HfTiN2 (R-3m), (10-14) surface by DFT-r2SCAN → fluorine adsorption energy calculated with the r²SCAN functional -2.586 eV
Co₁₆FeGe₇O₃₂ (P-43m, no. 215) by DFT-r2SCAN → total magnetic moment per atom 0.8 Bohr magnetons per atom
MgPd₄Cu (Cmmm, no. 65) by DFT-r2SCAN → atomic volume 14 Å³/atom
Ti₂CN (P4/mmm, no. 123) by DFT-PBEsol → shear modulus G 213 GPa, elastic modulus 512 GPa; vs measured: Ti2CN (alloy, Fm-3m): Young's modulus 430 GPa (sound velocity)
YZrSn (P4/nmm, no. 129) by DFT-r2SCAN (remark: the magnetic order is undecided) → total magnetic moment per atom 0.0 Bohr magnetons per atom
Ti4ZnN2 (P63/mmc), (0001) surface by DFT-r2SCAN (remark: on the Ti side of (0001), with the saddle 0.57 eV below the gas) → activation barrier Ea for dissociative adsorption of NH₃(g) calculated with the r2SCAN functional 0.00 eV
KGdCuO3 (P21/m) by r2SCAN+U+rVV10 → formation enthalpy -2.2 eV/atom
SrCa₃O₄ (Pm-3m, no. 221), interstitial Be (Beᵢ) by the study of a defect (r2SCAN, against HSE06's band edges) → E_f(defect) at EF = (EV + EC)/2 for the most favorable chemical potentials 0.40 eV, formation energy of the interstitial with the Fermi level at midgap, referenced to the pure element 0.33 eV
SrRu2Ga2C (P4/mmm) by RPA on RPBE's orbitals, for r2SCAN's lowest face → surface energy γ (RPA) 1.36 J m⁻²
RhW₂₃N₄₈ (C222, no. 21) by DFT-r2SCAN (remark: the magnetic order is undecided) → maximum magnetic moment on an individual atom 0.19 Bohr magnetons, Js 0.01 T, magnitude of the spin polarisation of the Fermi-level density of states 76 %, energetic preference for ferromagnetism over the lowest-lying alternative ordering 0.0 meV per magnetic atom
PbCuO₂Cl (Cmcm, no. 63) by DFT-HSE06 → calculated electronic band gap 1.8 eV
MnFe₁₄Si (Cmmm, no. 65), (111) slab by DFT-r2SCAN → surface energy per unit area 2.4 J m⁻²